Calculated properties

tetragonal In3GaP4(100) surface (I-42m), 8.7 Å thick film by DFT (PBEsol) → calculated band-gap energy 1.07 eV [experiment: In0.75Ga0.25P (P63mc): band gap 1.6 eV (nanostructure, 10 K, photoluminescence assigned to band-to-band emission)]
monoclinic BaSF (C2/m) by HSE12s → calculated band-gap energy 3.69 eV [experiment: band gap 2.7 eV (optical reflectance)]